With HSE06, we obtain for orthorhombic Al2B4N3P3 [C222, #21] (+1.5% uniaxial deformation along [100]) (remark: doubtful: the step to a band edge, which was taken from another method's bands, may not hold here) a calculated band gap of 1.1 eV. With QSGW, we obtain for monoclinic CaAsH [P2_1/m, #11] a calculated band gap of 1.7 eV. Calculations on monoclinic ordered Cu2Al0.5Ga0.5S3 [Cm, #8] (under biaxial strain of +2.4% in the (001) plane) with HISS yield a calculated band gap of 0.0 eV. Calculations on chalcopyrite CuBS2 with HSE06 yield a calculated band gap of 2.8 eV. Experimentally, it has a band gap of 3.61 eV (powder, UV-Vis diffuse reflectance). With HSE06, we obtain for cubic CdAu2Sn [Fm-3m, #225] a calculated band gap of 0.0 eV. Calculations on rhombohedral Ga2AlBAs4 [R3m, #160] with LDA yield a calculated band gap of 0.3 eV. Calculations on orthorhombic In2Ga3P3Se3 [Pmm2, #25] with DD-r²SCANH yield a calculated band gap of 1.5 eV. With PBEsol, we obtain for LaPdAl4Ge2 [R-3m] a calculated band gap of 0.0 eV.